At the r2SCAN+U level, rhombohedral Au<sub>3</sub>NiO<sub>6</sub> [R-3m] shows a calculated band gap E<sub>g</sub> of 1.05 eV.
At the HSE06 level, Li2PtS2 [Immm] shows a calculated band gap E<sub>g</sub> of 2.09 eV.
At the r2SCAN level, Cu7Be6 [I4/mmm] shows a calculated band gap E<sub>g</sub> of 0.00 eV.
According to r2SCAN, trigonal Be<sub>4</sub>Te<sub>5</sub>Zn [P3m1] has a calculated band gap E<sub>g</sub> of 2.03 eV.
At the HSE06 level, tetragonal AgCu<sub>3</sub>Mg<sub>4</sub>Sb<sub>4</sub> [I-4c2] shows a calculated band gap E<sub>g</sub> of 0.50 eV.
Experimentally, MgSnO3 (phase not stated) has an optical gap of 3.38 eV (film, direct allowed, spray-deposited from 1:1 Mg:Sn solution, annealed at 500 C, Tauc plot). According to DD-RSH-CAM with spin-orbit coupling, ilmenite-type MgSnO3 [R-3] has a calculated band gap E<sub>g</sub> of 6.03 eV.
Measurements on SSb2Se2 (alloy, Pnma) find a band gap of 1.25 eV (nanostructure, optical absorption). According to HSE06, hexagonal SSb<sub>2</sub>Se<sub>2</sub> [P6<sub>3</sub>mc] has a calculated band gap E<sub>g</sub> of 0.33 eV.
At the r2SCAN+rVV10 level, trigonal CoH<sub>6</sub>K<sub>2</sub>Li [P-3m1] shows a calculated band gap E<sub>g</sub> of 2.55 eV.
According to r2SCAN+rVV10, orthorhombic Al<sub>3</sub>MgP<sub>5</sub>Si [C222] has a calculated band gap E<sub>g</sub> of 1.67 eV.
According to HSE06, trigonal SeTe<sub>4</sub> [P3<sub>1</sub>21] has a calculated band gap E<sub>g</sub> of 0.79 eV.
At the HSE06 level, Cu2SnSiS4 [P31] shows a calculated band gap E<sub>g</sub> of 2.43 eV.
At the an optimally tuned hybrid level, Si3B3O9N [R32] shows a calculated band gap E<sub>g</sub> of 9.62 eV.